## ordered Ga$_{0.25}$Al$_{0.75}$N in Pm, no. 6, ordering with Pm symmetry, 33% of pairs unlike
PET-MAD-S 1.6 (machine-learned potential) results
volume: 10.7 Å³ per atom

## L10 CuNi
optB88-vdW results
volume: 11.3 Å³ per atom

## WHfC$_2$ in P4/mmm, no. 123
DFT (PBE) results
volume: 11.3 Å³ per atom

## Hf2Zr3O10 in R-3m
TPSS results
volume: 11.0 Å³ per atom

## ZrHfGe$_2$O$_8$ in I-4, no. 82, (100) biaxial strain, ε = +2.25%
SevenNet-l3i5 (machine-learned potential) results
volume: 11.0 Å³ per atom

## FeLiK$_2$H$_6$ in P4/mmm, no. 123
DFT (PBEsol) results
volume: 11.3 Å³ per atom

## ZnMgSSe in P3m1, no. 156, (0001) biaxial strain, ε = +3%
DFT (r2SCAN) results
volume: 23.6 Å³ per atom

## hafnium(IV) selenide in P4$_2$/nmc, no. 137, P = 1 GPa
DFT (PBE) results
volume: 23.6 Å³ per atom

## CoBiCa$_3$O$_6$ in R-3c, no. 167
PBE+U results
volume: 12.9 Å³ per atom

## Nb$_2$SrPbO$_6$ in P4/mmm, no. 123
SevenNet-0 (machine-learned potential) results
volume: 13.7 Å³ per atom

## TiMg$_2$GeO$_6$ in R3, no. 146, (0001) biaxial strain, ε = -3%
DFT-LDA results
volume: 9.3 Å³ per atom

## zinc-blende CdTe in F-43m, +1.2% biaxial strain in the (001) plane
bond-order (force field) results
volume: 34.4 Å³ per atom
experiment: unstrained CdTe (F-43m): volume 34.01 Å³/atom (diffraction)

## CaHgPbSe3 in P-6
DFT (PBE) results
volume: 36.6 Å³ per atom

## TlGaAs2 in P4/mmm
DFT (PBEsol) results
volume: 21.5 Å³ per atom

## ordered W$_{0.5}$Mo$_{0.5}$Te$_2$ in Cm, no. 8, P = 3 GPa
r2SCAN+D3(BJ) results
volume: 24.0 Å³ per atom

## diamond cubic Si in Fd-3m
AM05 results
volume: 20.1 Å³ per atom
experiment: volume 20.02 Å³/atom (298 K, diffraction)

## ordered W$_{0.875}$Mo$_{0.125}$ in C2/m, no. 12
RPBE results
volume: 16.1 Å³ per atom

## MgZnTe2 in P3m1
PET-OMat-S (machine-learned potential) results
volume: 32.1 Å³ per atom

## PbLiN in P4$_2$/mmc, no. 131, P = 3 GPa
PET-MAD-S 1.6 (machine-learned potential) results
volume: 16.2 Å³ per atom

## Al$_2$Ga$_3$InP$_6$ in Cm, no. 8
PET-OMAD-S (machine-learned potential) results
volume: 21.1 Å³ per atom

## zinc blende gallium monoarsenide
rSCAN results
volume: 22.9 Å³ per atom
experiment: volume 22.59 Å³/atom (diffraction)

## AuCuBrI in Pmm2, no. 25
DFT (PBEsol) results
volume: 27.1 Å³ per atom

## MnLaSi$_2$ in Cmcm, no. 63, (010) biaxial strain, ε = -2%
MACE-MPA-0 (machine-learned potential) results
volume: 18.6 Å³ per atom
experiment: unstrained MnLaSi2 (Cmcm): volume 18.86 Å³/atom (293 K, diffraction)

## In2TeS in Cm
PET-MAD-S 1.6 (machine-learned potential) results
volume: 29.1 Å³ per atom